- PdSnSe$_{4}$ (space group P2$_{1}$/c): HSE DOS near E$_{F}$ (about ±0.4 eV) 0.296 states/eV per atom
- PtPdAgB (space group R3m): PET-OMAD-S (machine-learned potential) E$_{form}$ -0.14 eV/atom
- TiNi$_{2}$Si$_{3}$ (space group I4/mmm), zinc substituting for nickel ($\mathrm{Zn_{Ni}}$) (5-fold site), 1 out of 16: MACE-MPA-0 (machine-learned potential) substitutional energy 2.59 eV
- GeSi$_{7}$ (space group Cm), magnesium substituting for silicon ($\mathrm{Mg_{Si}}$) (site 3 of 7), 3.57% Mg doping: r²SCAN unit cell dimension a 12.88 Å, b 3.889 Å, cell length c 6.737 Å, mean dopant–neighbour distance over the 4 closest atoms 2.562 Å, ΔV/V (per-atom volumes) 1.819 %
- WRh$_{3}$Al$_{2}$ (space group P4/mmm): GGA-PBEsol c$_{33}$ 357.3 GPa, c$_{44}$ 162.3 GPa, polycrystalline Poisson's ratio ν (Hill average) 0.265, longitudinal sound velocity v$_{l}$ (polycrystalline) 6.203 km/s, v$_{t}$ (polycrystal) 3.508 km/s, Debye temperature from elastic constants 487.5 K
- Mg2HfO4 (space group C2/m), (100) surface, 5.3 Å film: HSE average nearest-neighbor distance 1.934 Å, distance between the top and bottom atomic planes of the slab 3.268 Å, shortest interatomic distance 1.894 Å
- barium indium oxide (space group C2/m): HISS computed widest band gap in the vicinity of the Fermi level 4.106 eV, computed occupied-unoccupied gap 4.106 eV; vs experimental value: Ba2In2O5 (Ima2): optical gap 2.94 eV (at an unstated temperature, by diffuse reflectance spectroscopy, on a polycrystal)
- Co5NiS8 (space group I-4m2), neutral Ni-on-S antisite (next to 3 Co and 1 Ni), 28-atom cell: HISS DOS near E$_{F}$ (about ±0.4 eV) 0.270 states/eV per atom